Calculated properties

crystal, symmetry, system, method, remark, result, observed
hexagonal WMoS4, #187, "+2% biaxial strain in the (0001) plane, other dimensions held", GW (G₀W₀@PBE), -, calculated band gap 1.09 eV, "unstrained WMoS4 (alloy, P63/mmc): band gap 1.4 eV (photoluminescence at ambient conditions)"
Mo2Ti2Si3Ge, Pm, -, LDA, -, calculated band gap 0.00 eV, -
CaMg4Sc, P-6m2, -, PET-OMat-S (machine-learned potential), -, volume 25.7 Å³/atom, -
trigonal InGa3Se4, #156, -1% biaxial strain in the (0001) plane, PBE+D3(BJ), -, volume 25.2 Å³/atom, -
orthorhombic NbWV2Se8, #44, -, PBEsol, -, density of states within about 0.4 eV of the Fermi level 0.682 states/eV per atom, -
rorisite (CaFCl), -, +2.4% biaxial strain in the (100) plane, PBE0@PBE, -, calculated band gap 8.08 eV, -
Li3BIn, Pm-3m, -, MACE-MPA-0 (machine-learned potential), -, lowest optical phonon at the zone centre (negative if imaginary) -123.0 cm⁻¹, -
monoclinic GeSi3O8, #12, -, HSE06@PBE, -, calculated band gap 5.92 eV, -
NbV3O8, C2/m, -, PBEsol, -, magnetic moment 0.33 μB/atom, -
monoclinic Fe7Ni, #12, -0.8% uniaxial strain along [100], EAM (force field), -, "energy relative to the unstrained cell 0.829 meV/atom; uniaxial stress, positive in tension -2.920 GPa", -
trigonal RuNiBi2, #164, +1.6% biaxial strain in the (0001) plane, PBE, -, "density of states within about 0.2 eV of the Fermi level 0.769 states/eV per atom; energy relative to the unstrained cell 4.700 meV/atom; mean in-plane stress, positive in tension 2.290 GPa", -
monoclinic TaAsO, #12, -, PBEsol, -, mean distance from the As site to its first shell of neighbours 2.624 Å, -
hexagonal MnNiP, #189, -1.5% biaxial strain in the (0001) plane, RPBE, -, magnetic moment 0.73 μB/atom, -
Fe2AsCl, -, "ultrathin sheet, -0.8% uniaxial strain along a shortest lattice vector", PBE, -, magnetic moment 1.17 μB/atom, -
monoclinic Li4CuCoO4, #10, -1% biaxial strain in the (001) plane, PBE, -, lattice constant a 5.230 Å; lattice constant b 2.784 Å; lattice constant c 6.714 Å; density 3.772 g/cm³; mean distance to the nearest neighbour 1.932 Å; shortest distance from Co to its first shell of neighbours 1.889 Å, -
rhombohedral Ge3Si3N8, #146, "+2.25% biaxial strain in the (0001) plane, other dimensions held", PET-OMat-S (machine-learned potential), -, "energy relative to the unstrained cell 17.36 meV/atom; mean in-plane stress, positive in tension 11.10 GPa", -
rhombohedral MgGeN2, #160, +1.6% biaxial strain in the (0001) plane, MACE-MPA-0+D3(BJ) (machine-learned potential), -, lowest optical phonon at the zone centre (negative if imaginary) 149.5 cm⁻¹, -
NaSbO3, R-3, on the lattice of NaBiO3, GLLB-SC, -, electron effective mass 0.49 m_e, -
orthorhombic HfTiSi2, #26, +0.75% biaxial strain in the (001) plane, PBE, -, "density of states within about 0.2 eV of the Fermi level 0.281 states/eV per atom; energy relative to the unstrained cell 1.432 meV/atom; mean in-plane stress, positive in tension 1.994 GPa", -
hexagonal Mo3ReS8, #187, at 6 GPa, PBE+D3(BJ), -, density of states within about 0.4 eV of the Fermi level 0.241 states/eV per atom, -
orthorhombic AgNiPO4, #62, -, PBE+U, -, volume 11.4 Å³/atom, -
HfTi7Si8, Pm, -, PBE, -, density of states within about 0.4 eV of the Fermi level 0.392 states/eV per atom, -
monoclinic In3GaP4, #8, "+1.5% biaxial strain in the (001) plane, other dimensions held", PBE, -, "hole mass (harmonic mean over directions) 0.108 m_e; energy relative to the unstrained cell 4.806 meV/atom; mean in-plane stress, positive in tension 2.041 GPa", -
rhombohedral In3AlO6, #155, -, SCAN, doubtful: it includes the strain energy of another functional's geometry, formation energy -2.19 eV/atom, -
tetragonal TlTe, #140, -, LDA, -, density 9.171 g/cm³; mean distance to the nearest neighbour 3.043 Å; lattice constant a 8.174 Å; lattice constant c 7.196 Å; mean distance from the Te site to its 2 nearest neighbours 2.905 Å, "TlTe (tetragonal, I4/mcm): density 8.42 g/cm³"
tetragonal YTaO4, #115, -, MS2, -, hole mass (harmonic mean over directions) 1.380 m_e, -
trigonal Sn2Si4C5Ge, #156, +2.4% biaxial strain in the (10-10) plane, PBEsol, -, "density of states within about 0.4 eV of the Fermi level 0.166 states/eV per atom; energy relative to the unstrained cell 14.29 meV/atom; mean in-plane stress, positive in tension 7.122 GPa", -
orthorhombic TaNbAs2, #25, -, PBEsol, -, density of states within about 0.2 eV of the Fermi level 0.167 states/eV per atom, -
2H-SiC, #186, started as wurtzite, PBE+D3(BJ), -, energy relative to the P63mc (form 1) structure 3.84 meV/atom, -
SrBaTi2O6, P4/mmm, -, MACE-MPA-0 (machine-learned potential), -, volume 12.7 Å³/atom, -
α-LiH2N, -, -, PBEsol, -, lattice constant a 4.895 Å; lattice constant c 10.22 Å; density 1.246 g/cm³; mean distance to the nearest neighbour 1.291 Å, "a = 5.016, c = 10.22 Å (tetragonal), density 1.178 g/cm³ (290.65 K)"
PdNiSi2, Pmn21, -1% biaxial strain in the (100) plane, PBE, -, volume 13.6 Å³/atom, -